DFT results

At the vdW-DF2 level, ZnCu2GeTe4 in I-4 (at a pressure of 1.5 GPa) shows an atomic volume of 30.0 A^3/atom.
At the rVV10 level, C22H12S2 in P21 (at 6 GPa) shows an atomic volume of 8.4 A^3/atom. Measurements on C22H12S2 (P21) at ambient pressure find a volume of 10.66 Å³/atom (293 K, diffraction).
At the GGA-PBEsol level, Mo2Ti2C3 in R-3m shows an atomic volume of 11.2 A^3/atom.
According to GGA-PBEsol, Ni4PdAgIn6 in P2/m has an atomic volume of 18.2 A^3/atom.
At the r²SCAN level, Zn3CdHg2S6 in P1 shows an atomic volume of 22.4 A^3/atom.
At the AM05 level, Ga2AsBi in I-42d (at 4.5 GPa) shows an atomic volume of 25.5 A^3/atom.
According to GGA-PBEsol, CuNbO3 in C2/m has an atomic volume of 13.7 A^3/atom. In experiments on CuNbO3 (C2/m), the volume is 13.54 Å³/atom (diffraction).
According to PET-OMAD-S (machine-learned potential), Ca6MoWO12 in R-3 (+1% uniaxial strain along [11-20]) has an atomic volume of 13.7 A^3/atom.
At the CHGNet 0.3.0 (machine-learned potential) level, ZrTi2PdNi3P4 in Pm (-1.5% biaxial strain in the (001) plane) shows an atomic volume of 14.2 A^3/atom.
At the r²SCAN level, Al3CuNi2Y3 in P-62m shows an atomic volume of 18.3 A^3/atom.
According to MACE-MPA-0 (machine-learned potential), ordered Si0.375Ge0.625 in R3m has an atomic volume of 22.2 A^3/atom.
According to HSE, BiInCd2O6 in R3 has an atomic volume of 13.3 A^3/atom.
At the GGA-PBEsol level, double perovskite TaYbBa2O6 shows an atomic volume of 14.5 A^3/atom. Experimentally, it has a volume of 14.77 Å³/atom (diffraction).
According to LDA, Al3Cu5 in P3m1 has an atomic volume of 12.5 A^3/atom.
According to r2SCAN+D3(BJ), HfTiSnS6 in R-3 (+1.5% uniaxial strain along [11-20]) has an atomic volume of 21.8 A^3/atom.
At the MACE-MPA-0 (machine-learned potential) level, MnLa2CdO6 in R3 (R3 configuration, 43% heteroatomic pairs) shows an atomic volume of 13.6 A^3/atom.
At the SCAN level, sphalerite-type cadmium(II) selenide (+0.8% biaxial strain parallel to (110)) shows an atomic volume of 28.7 A^3/atom. Measurements on unstrained CdSe (P63mc) find a volume of 28.05 Å³/atom (diffraction).
According to r²SCAN, Ag2PdSe2 in Cmc21 has an atomic volume of 20.6 A^3/atom.
According to r²SCAN, NbLaS4 in I41/a has an atomic volume of 25.0 A^3/atom.
At the GGA-PBEsol level, Ni3Rh4 in Cm shows an atomic volume of 12.3 A^3/atom.
At the MACE-MPA-0 (machine-learned potential) level, Ru3Ir2Ni2 in R-3m (-1% biaxial strain in the (10-10) plane) shows an atomic volume of 13.2 A^3/atom.
At the CAM-B3LYP level, zinc-blende GaN in F-43m shows an atomic volume of 11.4 A^3/atom. Experiment gives GaN (P63mc) a volume of 11.52 Å³/atom (diffraction).
According to r²SCAN, In4GaScP6 in Pmm2 has an atomic volume of 24.9 A^3/atom.
At the LDA level, ScAlO3 (scandium orthoaluminate) in P21/m shows an atomic volume of 11.5 A^3/atom. Experimentally, ScAlO3 (Pnma) has a volume of 9.30 Å³/atom (293 K, diffraction).